{"compound": "triclinic PbAuO2", "space_group": "P-1, triclinic", "method": "G₀W₀@r2SCAN", "computed band gap by G0W0 [eV]": 1.26}
{"compound": "Zn2TeSe", "space_group": "R3m", "method": "G₀W₀@r2SCAN", "computed band gap by G0W0 [eV]": 1.88, "measured": "ZnSe0.5Te0.5 (alloy, F-43m): band gap = 2.3 eV"}
{"compound": "orthorhombic GeTe2 (germanium ditelluride)", "space_group": "Fdd2, orthorhombic", "system": "against: water", "method": "G₀W₀@r2SCAN", "computed band gap by G0W0 [eV]": 1.47, "measured": "GeTe2 (amorphous): optical gap = 0.85 eV (film, as-deposited, 100 nm thick, Tauc plot)"}
{"compound": "K3Ta(O2)4", "space_group": "I-42m", "method": "G₀W₀@r2SCAN", "computed band gap by G0W0 [eV]": 6.82}
{"compound": "InGaAl2O6", "space_group": "C2/m", "method": "G₀W₀@r2SCAN", "computed band gap by G0W0 [eV]": 5.19}
{"compound": "Zr3SnO8", "space_group": "P-43m", "method": "G₀W₀@r2SCAN", "computed band gap by G0W0 [eV]": 6.07}
{"compound": "monoclinic KLiSi2O5", "space_group": "P21, monoclinic", "method": "G₀W₀@r2SCAN", "computed band gap by G0W0 [eV]": 8.52}
{"compound": "GaAsSe3", "space_group": "Cmc21", "method": "G₀W₀@r2SCAN", "computed band gap by G0W0 [eV]": 0.85}
{"compound": "orthorhombic Cs2BeF4 (cesium tetrafluoroberyllate)", "space_group": "Pnma, orthorhombic", "method": "G₀W₀@r2SCAN", "computed band gap by G0W0 [eV]": 11.56}
{"compound": "cadmium silicon phosphide chalcopyrite", "system": "atoms: as cut", "method": "G₀W₀@r2SCAN", "computed band gap by G0W0 [eV]": 2.10, "measured": "band gap = 2.2 eV (chalcopyrite, 298 K)"}
{"compound": "tetragonal Cd2GeSiAs4", "space_group": "I-4, tetragonal", "method": "G₀W₀@r2SCAN", "computed band gap by G0W0 [eV]": 1.02}
{"compound": "trigonal LaZrSbO6", "space_group": "P312, trigonal", "method": "G₀W₀@r2SCAN", "computed band gap by G0W0 [eV]": 5.76}
{"compound": "rhombohedral Rb2LiGaF6", "space_group": "R-3m, rhombohedral", "method": "G₀W₀@r2SCAN", "computed band gap by G0W0 [eV]": 11.56}
{"compound": "orthorhombic MgSnAsP", "space_group": "I212121, orthorhombic", "method": "G₀W₀@r2SCAN", "computed band gap by G0W0 [eV]": 1.89}
{"compound": "monoclinic Sr2As2O7 (strontium pyroarsenate)", "space_group": "C2/m, monoclinic", "method": "G₀W₀@r2SCAN", "computed band gap by G0W0 [eV]": 6.89}
{"compound": "alumotantite (aluminum tantalate)", "method": "G₀W₀@r2SCAN", "computed band gap by G0W0 [eV]": 5.54}
{"compound": "Ag3Sn2Si3P6", "space_group": "I-43m", "method": "G₀W₀@r2SCAN", "computed band gap by G0W0 [eV]": 0.52}
{"compound": "Na2ZrI6", "space_group": "R-3", "method": "G₀W₀@r2SCAN", "computed band gap by G0W0 [eV]": 3.57}
{"compound": "tetragonal BaLa2ZnO5", "space_group": "I4/mcm, tetragonal", "method": "G₀W₀@r2SCAN", "computed band gap by G0W0 [eV]": 5.36, "measured": "optical gap = 4.7 eV (roughly, from a Tauc plot for an indirect gap, at an unstated temperature, by diffuse reflectance, on a powder)"}
{"compound": "K2LiAlP2", "space_group": "Ibam", "method": "G₀W₀@r2SCAN", "computed band gap by G0W0 [eV]": 3.23}
{"compound": "monoclinic SiO2 (silica)", "space_group": "Cm, monoclinic", "method": "G₀W₀@r2SCAN", "computed band gap by G0W0 [eV]": 9.84, "measured": "SiO2 (amorphous, fused silica): band gap = 8.9 eV"}
{"compound": "α-Al2O3", "space_group": "R-3c", "method": "G₀W₀@r2SCAN", "computed band gap by G0W0 [eV]": 9.34, "measured": "optical gap = 8.8 eV (corundum (alpha), 300 K, optical spectroscopy)"}
{"compound": "orthorhombic Li5AlCl8", "space_group": "Cmmm, orthorhombic", "method": "G₀W₀@r2SCAN", "computed band gap by G0W0 [eV]": 8.74}
{"compound": "orthorhombic Li2CdCl4", "space_group": "Imma, orthorhombic", "method": "G₀W₀@r2SCAN", "computed band gap by G0W0 [eV]": 6.55}
{"compound": "tetragonal Ba3SrZr4O12", "space_group": "I4/mmm, tetragonal", "method": "G₀W₀@r2SCAN", "computed band gap by G0W0 [eV]": 5.21}
{"compound": "α-GaO(OH)", "space_group": "Pnma", "method": "G₀W₀@r2SCAN", "computed band gap by G0W0 [eV]": 6.44, "measured": "GaO(OH) (Pnma): band gap = 4.9 eV (nanostructure, UV-vis absorption)"}
{"compound": "rhombohedral CdAlSbTe", "space_group": "R3m, rhombohedral", "method": "G₀W₀@r2SCAN", "computed band gap by G0W0 [eV]": 2.00}
{"compound": "rhombohedral HgGa2Se2", "space_group": "R-3m, rhombohedral", "method": "G₀W₀@r2SCAN", "computed band gap by G0W0 [eV]": 2.10}
{"compound": "AcAlO3", "space_group": "Pm-3m", "method": "G₀W₀@r2SCAN", "computed band gap by G0W0 [eV]": 6.24}
{"compound": "HgCdSe2", "space_group": "I-42d", "method": "G₀W₀@r2SCAN", "computed band gap by G0W0 [eV]": 0.56}
{"compound": "triclinic SbTeSe2", "space_group": "P1, triclinic", "method": "G₀W₀@r2SCAN", "computed band gap by G0W0 [eV]": 0.65}
{"compound": "orthorhombic BaMg2S3", "space_group": "Immm, orthorhombic", "method": "G₀W₀@r2SCAN", "computed band gap by G0W0 [eV]": 3.75}